Compound & Symmetry & Case & Method & Remark & Mean atomic volume [A^3/atom] & experimental value \\
\hline
InGaBi2 & P3m1 & - & r2SCAN & - & 35.3 & - \\
Ca2Ni6SiC & R-3m, no. 166 & - & PBEsol & - & 13.4 & - \\
C15 NbCr2 & Fd-3m, no. 227 & +2% uniaxial strain along [110] & r2SCAN & - & 13.7 & unstrained NbCr2 (Fd-3m): volume = 14.13 Å³/atom (diffraction) \\
In6P3AsSb2 & P3m1, no. 156 & -1% uniaxial strain along [0001] & PET-OMat-S (machine-learned potential) & - & 30.1 & - \\
SiSn & P3m1 & - & PET-OMat-S (machine-learned potential) & - & 28.0 & - \\
Fe2Co3Al & P-3m1, no. 164 & - & MACE-MPA-0 (machine-learned potential) & - & 11.7 & - \\
ZrIr7 & Fm-3m, no. 225 & - & GFN1-xTB (tight binding) & - & 16.4 & - \\
TaNb10 & C2/m, no. 12 & at 15 GPa & PET-OMat-S (machine-learned potential) & - & 17.0 & - \\
VAu & P4/mmm & - & PET-OMat-S (machine-learned potential) & not the ground state & 15.7 & - \\
stannite Cu2CdSnSe4 & I-42m & -1% uniaxial strain along [100] & BEEF-vdW & - & 26.1 & unstrained Cu2CdSnSe4 (I-42m): volume = 24.26 Å³/atom (diffraction) \\
orthorhombic AgCNS & - & +2% uniaxial strain along [001] & r2SCAN & - & 20.2 & unstrained AgCNS (Pnnm): volume = 20.16 Å³/atom (diffraction) \\
Sr3PtAl2InPb2 & Amm2, no. 38 & - & PBEsol & - & 26.0 & - \\
Cu3HgTe4 & P-43m, no. 215 & - & LDA & - & 22.4 & - \\
TaRhCo4 & F-43m, no. 216 & - & mBEEF & - & 12.0 & - \\
Mn2CoPt2Pd3 & Amm2 & at 5 GPa & PET-OMat-S (machine-learned potential) & - & 14.0 & - \\
Zn4SSeTe2 & P-4m2, no. 115 & - & Stillinger-Weber (force field) & - & 24.9 & - \\
Pt5Au & P4/mmm, no. 123 & - & PET-OMAD-S (machine-learned potential) & - & 15.3 & - \\
CoBiO & R-3m, no. 166 & - & SevenNet-0 (machine-learned potential) & - & 17.7 & - \\
SrAu4In2 & I4/mmm, no. 139 & - & N12 & - & 21.3 & - \\
SrAuGa6 & P4/mmm & - & LDA & - & 19.4 & - \\
CaRhO6Br & P312, no. 149 & - & BLYP & - & 13.4 & - \\
InNi4Ga3 & R-3m, no. 166 & +3% uniaxial strain along [11-20] & PET-OMat-S (machine-learned potential) & - & 13.4 & - \\
Ba2CaSb2 & P-3m1, no. 164 & - & LDA & - & 38.1 & - \\
GaSe (gallium monoselenide) & P63/mmc, no. 194 & - & LDA & - & 23.7 & GaSe (P-6m2): volume = 24.14 Å³/atom (diffraction) \\